Simulation summary

Al₇N₂P₃As₂ [Cm] (at 3 GPa) was studied in GFN1-xTB (tight binding), where its volume equals 17.7 Å3/atom.

PtPdAu6 [P4/mmm] (+2.4% biaxial strain in the (001) plane) was studied in PBE, where its volume equals 17.3 Å3/atom.

Within PBEsol, CoIn₂TiN₄ [P6̄m2] is found to have a volume of 12.9 Å3/atom.

Li₂HfF₆ [P3̄1m] was studied in SevenNet-l3i5+D3(BJ) (machine-learned potential), where its volume equals 11.1 Å3/atom. Measurements on it find a volume of 11.06 Å³/atom (293 K, diffraction).

Within PBEsol, SrAl₂SnO₆ [I4̄2m] is found to have a volume of 10.4 Å3/atom.

TiNiGe [Pnma] (+2.4% biaxial strain in the (010) plane) was studied in PET-OMAD-S (machine-learned potential), where its volume equals 13.8 Å3/atom.

PbSrTi₂O₆ [P4mm] was studied in r2SCAN, where its volume equals 12.2 Å3/atom.

Within PET-OMat-S (machine-learned potential), Cd₄SeS₃ [P4̄3m] is found to have a volume of 27.1 Å3/atom.

Within PBE, NbNiP [Pnma] is found to have a volume of 13.1 Å3/atom.

Pb3Si5 [Pmm2] (-1% uniaxial strain along [100]) was studied in PBEsol, where its volume equals 26.5 Å3/atom.

YZrNO₂ [Pmma] was studied in PBEsol, where its volume equals 13.7 Å3/atom.

Within LDA, As₈Te₉ [R3̄m] is found to have a volume of 26.3 Å3/atom.

Within PBE, Ta₃V₇Ge₆ [P6̄2m] (+3% biaxial strain in the (10-10) plane) is found to have a volume of 15.6 Å3/atom.

Gd2Co15Ni2 [R-3m] was studied in PBE+U, where its volume equals 12.8 Å3/atom.

Within PET-OMat-S (machine-learned potential), L11 PtCo (remark: not the ground state) is found to have a volume of 13.6 Å3/atom. In experiments on PtCo (P4/mmm), the volume is 13.34 Å³/atom (diffraction).

Within rev-vdW-DF2, Pb₄SSe₃ [Pmm2] is found to have a volume of 28.7 Å3/atom.

Ba2ZrTiO6 [P4/mmm] (-0.8% biaxial strain in the (110) plane) was studied in SevenNet-0+D3(BJ) (machine-learned potential), where its volume equals 13.9 Å3/atom.

Within PBE, La3FeAl2O9 [P4/mmm] (-1.5% uniaxial strain along [001]) is found to have a volume of 11.1 Å3/atom.

Sn₃Ge₃Si₄ [Imm2] (+1.5% uniaxial strain along [010]) was studied in LDA, where its volume equals 24.0 Å3/atom.

TaNb₃As₂Bi₂ [Cm] (-3% biaxial strain in the (010) plane) was studied in PET-OMat-S (machine-learned potential), where its volume equals 20.0 Å3/atom.

wurtzite ZnS [P63mc] (+1% uniaxial strain along [0001]) was studied in PET-OMAD-S (machine-learned potential), where its volume equals 19.3 Å3/atom. In experiments on unstrained ZnS (P63mc), the volume is 19.81 Å³/atom (diffraction).

Within SevenNet-l3i5 (machine-learned potential), Cs₂SnGeBr₆ [P4/m] (+2.4% biaxial strain in the (100) plane) is found to have a volume of 38.9 Å3/atom.

Within PBE, GeSiCSn [P4̄m2] is found to have a volume of 18.7 Å3/atom.

Ca₂Fe₂ZnSn₆ [Cmcm] was studied in PBE, where its volume equals 24.2 Å3/atom.

CaGa₄O₇ [C2/c] (-1% uniaxial strain along [001]) was studied in GFN1-xTB (tight binding), where its volume equals 13.2 Å3/atom. In experiments on unstrained CaGa4O7 (C2/c), the volume is 13.36 Å³/atom (diffraction).

Within PBEsol, In₄N₃Sb [Pmm2] is found to have a volume of 18.9 Å3/atom.

Within r2SCAN, δ3-MoN is found to have a volume of 10.1 Å3/atom. As measured, it has a volume of 10.01 Å³/atom (diffraction).

Within PET-OMAD-S (machine-learned potential), In₄NPAs₂ [Cm] (+2.4% biaxial strain in the (001) plane) is found to have a volume of 24.5 Å3/atom.

SnSi3O8 [Fmm2] was studied in MACE-MPA-0 (machine-learned potential), where its volume equals 20.2 Å3/atom.

Within LDA, InGa3Sb3As [P3m1] is found to have a volume of 27.8 Å3/atom.

Y₂Sc₂AlInN₆ [P2/m] was studied in r2SCAN, where its volume equals 12.3 Å3/atom.

Within PET-OMat-S (machine-learned potential), TiNbCu₄Al₂ [P4/mmm] is found to have a volume of 13.9 Å3/atom.